Simulation summary

Compound; Space group; Case; Method; Computed band gap [eV]; measured
tetragonal CsPb2Br5; I4/mcm; on the r2SCAN+rVV10 structure; LC-ωPBE; 8.48; optical gap = 3.26 eV (tetragonal, powder, UV-visible absorption spectroscopy)
Ba4Ga4SnSe12; P-421c; cell and ions relaxed in r2SCAN+rVV10; PBE0; 3.10; band gap = 2.16 eV (tetragonal)